How well do first-principles methods describe RbGd(SO4)2·H2O (P21/c)?

### Volume
| source | value | notes |
|---|---|---|
| r2SCAN | 13.05 Å³/atom | calculated |
| experiment | 13.02 Å³/atom | diffraction |